Task: estimate the DFT (PBEsol) result for rhombohedral Na₂SnTeO₆ (R3) (remark: without LO-TO splitting).
Answer: highest phonon wavenumber at q = 0 (without LO–TO splitting) 651 cm⁻¹

Q: What does DFT (PBEsol) give for tetragonal NbCoGe (P4/nmm)?
A: The formation enthalpy is -0.51 eV atom⁻¹.

Task: estimate the PET-OMAD-S (machine-learned potential) result for Sc3InAlN5 (R3m).
Answer: compression modulus 200 GPa

Task: estimate the DFT (PBEsol) result for TaRuCo (P63/mmc) (+1.5% uniaxial strain along [0001]).
Answer: electronic density of states near the Fermi level (within about 0.2 eV) 0.662 states/eV per atom, strain energy 3.701 meV per atom and tension-positive uniaxial stress 5.765 GPa

Task: estimate the PET-OMAD-S (machine-learned potential) result for Ga4Al2As3P3 (P3m1).
Answer: elastic stiffness coefficient c44 32.23 GPa, Poisson's ratio from the Hill-averaged bulk and shear moduli 0.267, estimated Vickers hardness (empirical correlation) 5.941 GPa, longitudinal sound velocity v_l (polycrystalline) 5.431 km/s, speed of sound (shear waves, polycrystal) 3.063 km/s and θ_D from the mean sound velocity 365.0 K

Task: estimate the MACE-MPA-0+D3(BJ) (machine-learned potential) result for tetragonal Mg₂CdZnO₄ (P4mm) ((001) biaxial strain, ε = -4.5%).
Answer: volume per atom 10.9 Å3/atom

Task: estimate the DFT (PBEsol) result for trigonal CMo₂ (P3̄m1) ((101̄0) biaxial strain, ε = -0.75%).
Answer: lowest optical-branch frequency at the BZ center (negative for an imaginary mode) 204.7 cm⁻¹

Q: What does DD-r2SCANH give for monoclinic Ba₂CaSnS₄ (P2/m)?
A: The calculated energy band gap is 2.61 eV.

Q: What does MS0 give for Pr2Sn2O5S2 (I4/mmm)?
A: The magnetization M is 0.36 μB/atom.

Q: What does rVV10 give for hexagonal Ga₄Se₃S (P6₃mc)?
A: The direction-averaged hole mass m_h (harmonic mean) is 0.183 mₑ, the isotropic shear modulus μ (Hill approximation) is 17.83 GPa, the polycrystalline Young's modulus (Hill) is 45.15 GPa, the elastic stiffness coefficient c11 is 89.45 GPa and the elastic stiffness coefficient c12 is 24.54 GPa.

Task: estimate the DFT (LDA) result for cubic LiCaCoH₆ (F4̄3m) ((110) biaxial strain, ε = +2%).
Answer: strain energy 1.872 meV per atom and half-trace of the in-plane stress tensor (compression negative) 2.017 GPa

Q: What does DFT (r2SCAN) give for RhGaS (Pmn21) (-2% uniaxial strain along [010])?
A: The volume per atom is 16.1 Å3/atom.

Task: estimate the r2SCAN+D3(BJ)-ATM result for KTiF5 (Immm).
Answer: volume per atom 17.8 Å3/atom

Task: estimate the DFT (r2SCAN) result for Ba2ZrPbO6 (Fm-3m) (+0.5% uniaxial strain along [111]).
Answer: strain energy 0.234 meV per atom and tension-positive uniaxial stress 0.981 GPa

Q: What does r2SCAN+SOC give for rhombohedral Pd₅In (R32) (cell parameters taken from Ag₅In)?
A: The electronic density of states near the Fermi level (within about 0.2 eV) is 0.894 states/eV per atom.

Q: What does DFT (PBEsol) give for tetragonal Mg₅InZn (P4/mmm) (remark: without LO-TO splitting)?
A: The highest phonon wavenumber at q = 0 (without LO–TO splitting) is 252 cm⁻¹.

Task: estimate the vdW-DF-C09 result for MgLaCu2P2 (P-3m1).
Answer: volume per atom 17.2 Å3/atom

Task: estimate the MGGAC result for tetragonal Rb₂AsCl₅ (I4mm) (remark: doubtful).
Answer: direction-averaged hole mass m_h (harmonic mean) 2.713 mₑ

Task: estimate the DFT (r2SCAN) result for rhombohedral Zr₆CSb (R3̄) (cell parameters taken from Ti₆CSb).
Answer: average nearest-neighbour interatomic distance 2.241 angstrom and avg. 1NN shell distance (Zr site) 2.147 angstrom

Q: What does DFT (r2SCAN) give for Ca2SnGeSe4 (P2/m)?
A: The lowest optical-branch frequency at the BZ center (negative for an imaginary mode) is -56.60 cm⁻¹.

Task: estimate the PBEsol+SOC result for cubic MnFeNiGa (F4̄3m) (under 10 GPa pressure).
Answer: calculated energy band gap 0.00 eV

Task: estimate the r2SCAN+D3(BJ) result for trigonal Zr₂Se₃Te (P3m1) (cell parameters taken from Pt₂Se₃Te).
Answer: electronic density of states near the Fermi level (within about 0.2 eV) 0.189 states/eV per atom

Q: What does Vashishta (force field) give for indium(III) phosphide ((110) biaxial strain, ε = +2%) (remark: without LO-TO splitting)?
A: The highest phonon wavenumber at q = 0 (without LO–TO splitting) is 305 cm⁻¹.
Measurements on unstrained InP (zincblende, F-43m) find a highest zone-centre phonon of 308.2 cm⁻¹ (4.2 K, quoted from earlier work).

Task: estimate the hybrid DFT (HSE06) result for hexagonal W₂GeC (P6₃/mmc) (remark: without LO-TO splitting).
Answer: highest phonon wavenumber at q = 0 (without LO–TO splitting) 648 cm⁻¹

Q: What does DFT (PBEsol) give for trigonal SrMgZn₂Si₂ (P3̄m1)?
A: The compression modulus is 59 GPa.

Q: What does SevenNet-l3i5 (machine-learned potential) give for rhombohedral CsIrSe₂ (R3̄m)?
A: The isotropic shear modulus μ (Hill approximation) is 23.19 GPa, the polycrystalline Young's modulus (Hill) is 61.85 GPa, the elastic stiffness coefficient c11 is 106.0 GPa, the elastic stiffness coefficient c12 is 41.04 GPa, the elastic stiffness coefficient c13 is 45.66 GPa and the elastic stiffness coefficient c33 is 83.03 GPa.

Task: estimate the WC result for orthorhombic Ti₄Pt₄Pb₃Si (Pmm2) (remark: doubtful: it includes the strain energy of another functional's geometry).
Answer: formation enthalpy -0.57 eV atom⁻¹

Task: estimate the TPSSh result for Mg2In2IBr3Cl2 (Fmmm).
Answer: calculated energy band gap 3.07 eV

Q: What does AM05 give for CaZn7O8 (P3m1)?
A: The direction-averaged hole mass m_h (harmonic mean) is 0.621 mₑ.

Task: estimate the hybrid DFT (HSE06) result for ZrTiC2 (P-3m1).
Answer: volume per atom 11.3 Å3/atom

Q: What does PET-OMAD-S (machine-learned potential) give for tetragonal MgZnSe₂ (I4̄2d)?
A: The lowest optical-branch frequency at the BZ center (negative for an imaginary mode) is 67.33 cm⁻¹, the lattice thermal conductivity at room temperature, averaged over x, y and z is 10.22 W m⁻¹ K⁻¹, the κ_ph(300 K) perpendicular to the c axis is 10.31 W m⁻¹ K⁻¹, the c-axis lattice thermal conductivity at room temperature is 10.05 W m⁻¹ K⁻¹ and the Tr(κ_L)/3 at room temperature with zero isotopic mass variance is 10.57 W m⁻¹ K⁻¹.

Task: estimate the DFT (r2SCAN) result for tetragonal FePt₂Ni (P4/mmm).
Answer: magnetization M 1.29 μB/atom